First-principles data

* α-dirhodium trioxide (0001) surface, 7.0 Å slab: RPBE electron affinity 4.44 eV
* antimony(III) selenide (#62), nanosheet, 4 ML: LDA electron affinity 4.55 eV [expt.: Sb2Se3 (Pnma): electron affinity 4.15 eV]
* 2H β-gallium monoselenide, nanosheet, 4 ML: MS2 electron affinity 3.88 eV [expt.: GaSe (phase not stated): electron affinity 3.35 eV]
* ilmenite lithium metaniobate (0001) surface, 9.4 Å slab: LDA electron affinity 3.09 eV [expt.: LiNbO3 (R3c): electron affinity 1.5 eV]
* AsIn$_{3}$P$_{2}$ (010) surface (#44), 18.9 Å slab: revTPSS electron affinity 4.24 eV
* ScInN2 (R-3m), (10-10) surface, 3.8 Å film: PBEsol electron affinity 4.01 eV
* Al2InSrSb (P3m1), (11-20) facet, 4.5 Å slab: PBE electron affinity 3.42 eV
* HfSeS (P3m1), sheet, 4 layers: LDA (remark: doubtful) electron affinity 5.35 eV
* AgCu$_{3}$O$_{2}$ (0001) surface (#166), 6.1 Å slab: PBEsol+U+D3 electron affinity 4.58 eV
* C$_{2}$GeSi$_{2}$Sn (010) surface (#8), 6.9 Å slab: PBEsol electron affinity 4.58 eV
* zincblende cadmium(II) selenide (110) surface, 4.3 Å slab: BLYP+D3(BJ) electron affinity 3.46 eV [expt.: CdSe (wurtzite, P63mc): electron affinity 4.95 eV (300 K)]
* 3R-indium(II) selenide, nanosheet, 2 ML: PBE+D3(BJ) electron affinity 4.60 eV [expt.: InSe (layered, R3m): electron affinity 4.45 eV (few layers)]
* tetradymite-type Sb$_{2}$SeTe$_{2}$, nanosheet, number of layers: 1: HSEsol electron affinity 4.26 eV
* ε-gallium monotelluride, nanosheet, number of layers: 1: PBE electron affinity 3.81 eV
* Al$_{3}$AsNP (11-20) surface (#156), 3.7 Å slab: PBEsol electron affinity 3.89 eV
* rhombohedral indium sesquioxide (0001) surface, 4.8 Å slab: r2SCAN+D4 electron affinity 3.99 eV [expt.: In2O3 (Ia-3): electron affinity 4.5 eV]